When B<sub>3</sub>PAsSb (Cm) is calculated with PET-OMat-S (machine-learned potential), the elastic Debye temperature is 622.6 K.
When BaPtInSn<sub>2</sub> (Imm2) ((001)-plane biaxial strain: +0.8%) is calculated with r²SCAN, the longest distance from In to its first shell of neighbours is 2.728 Å and the strain normal to the (001) plane is -0.781 %.
When LaZnAsN (R3m) is calculated with GGA-PBEsol, the volume is 20.1 Å³/atom.
We ran HSE on TiAu4 (I4/m) and found that its formation energy is -0.27 eV/atom.
When Sr<sub>2</sub>Cu<sub>2</sub>InSi (P4mm) (at the lattice parameters of Sr<sub>2</sub>Ir<sub>2</sub>InSi) is calculated with GGA-PBEsol, the density of states within about 0.2 eV of the Fermi level is 0.540 states/eV per atom, the Drude plasma energy (mean over directions) is 4.042 eV, the Drude plasma energy (in the basal plane) is 4.697 eV, the Drude plasma energy (along c) is 2.211 eV, the resistivity times mean free path, ρλ (mean over directions) is 15.99 10⁻¹⁶ Ω m² and the resistivity times mean free path, ρλ (in the basal plane) is 11.90 10⁻¹⁶ Ω m².
When BaYPt2 (P4/mmm) is calculated with GGA-PBEsol, the phonon-limited resistivity at 300 K is 14.4 μΩ cm.
We ran r²SCAN on LaZn (Pm-3m) (on the lattice of LuZn) and found that its density of states within about 0.2 eV of the Fermi level is 0.812 states/eV per atom and its mean Fermi velocity is 5.710 10⁵ m/s.
We ran GAM on Ga<sub>3</sub>AlP<sub>3</sub>Sb (R3m) and found that its formation energy is -0.13 eV/atom.
We ran HSE on Ga<sub>3</sub>NAs<sub>2</sub> (P3m1) and found that its lowest optical phonon at the zone centre (negative if imaginary) is 57.86 cm⁻¹.
We ran HSEsol on Fr2MnI2Cl4 (I4/mmm) (-1% biaxial strain in the (001) plane) and found that its calculated band gap is 0.20 eV.
We ran PET-MAD-S 1.6 (machine-learned potential) on germanium dioxide (I4<sub>1</sub>/amd) and found that its mean lattice thermal conductivity at 300 K is 34.24 W/(m K), its lattice thermal conductivity across the c axis at 300 K is 34.55 W/(m K), its lattice thermal conductivity along the c axis at 300 K is 33.62 W/(m K) and its mean lattice thermal conductivity at 300 K with a single isotope of each element is 35.36 W/(m K). In the lab, GeO2 (P42/mnm) shows a thermal conductivity of 52.9 W/(m K) (film, 1100 nm, along c, 300 K, time-domain thermoreflectance).
When MnCoNi<sub>10</sub> (C2/m) is calculated with GGA-PBEsol, the bulk modulus is 224 GPa.
We ran GGA-PBEsol on SnAu<sub>2</sub>Sb (Pm) and found that its calculated band gap is 0.00 eV.
We ran GGA-PBEsol on KAs<sub>4</sub>O<sub>6</sub>I (P6/mmm) and found that its lowest optical phonon at the zone centre (negative if imaginary) is 40.12 cm⁻¹.
When Au5Ag (P2/m) is calculated with PBEsol+D3(BJ), the density of states within about 0.4 eV of the Fermi level is 0.296 states/eV per atom.
We ran r²SCAN on LaPdSi (P-6m2) (uniaxial strain ε = +2.4% along [1-100]) and found that its lowest optical phonon at the zone centre (negative if imaginary) is 97.22 cm⁻¹.
We ran r²SCAN on VCrB<sub>2</sub> (Amm2) (at p = 10 GPa) and found that its density of states within about 0.2 eV of the Fermi level is 0.500 states/eV per atom and its mean Fermi velocity is 3.790 10⁵ m/s.
We ran PBE0 on zinc-blende boron phosphide (uniaxial strain ε = +2% along [110]) and found that its calculated smallest direct gap is 4.805 eV, its energy relative to the unstrained cell is 5.505 meV/atom and its uniaxial stress, positive in tension is 7.750 GPa. When BP (F-43m) is measured, the smallest direct gap is 4.25 eV (film, photo- and electroreflectance).
When Zr<sub>2</sub>Pt<sub>2</sub>SnSi (R3m) is calculated with PET-OMat-S (machine-learned potential), the elastic constant C44 is 60.86 GPa, the Poisson's ratio (Hill average) is 0.305, the longitudinal speed of sound in a polycrystal is 4.854 km/s, the transverse speed of sound in a polycrystal is 2.572 km/s and the elastic Debye temperature is 312.4 K.
When Hg5Se4Te (R3m) (+1.2% uniaxial strain along [0001]) is calculated with GGA-PBEsol, the volume is 30.1 Å³/atom.
We ran GGA-PBEsol on monoclinic aluminum niobate ((001) in-plane biaxial strain of +2%, no out-of-plane cell relaxation) (remark: without LO-TO splitting) and found that its highest zone-center phonon frequency is 896 cm-1.
When RuPt<sub>3</sub>Ni<sub>2</sub> (P3m1) is calculated with HSE (remark: doubtful), the formation energy is -0.11 eV/atom.
We ran PET-OMAD-S (machine-learned potential) on TaNb<sub>2</sub>N<sub>3</sub> (P4/mmm) (remark: doubtful: the cell and its end members may not have kept one structure) and found that its energy of mixing from NbN and TaN in the Pm-3m structure is -2.220 meV/atom.
When TiRuRh2 (P4/mmm) is calculated with GGA-PBEsol, the lowest optical phonon at the zone centre (negative if imaginary) is 156.6 cm⁻¹, the resistivity from phonons at 300 K (in the basal plane) is 16.66 μΩ cm, the resistivity from phonons at 300 K (along c) is 14.21 μΩ cm, the electron-phonon coupling constant λ is 0.656 and the electrons' mean free path at 300 K is 4.567 nm.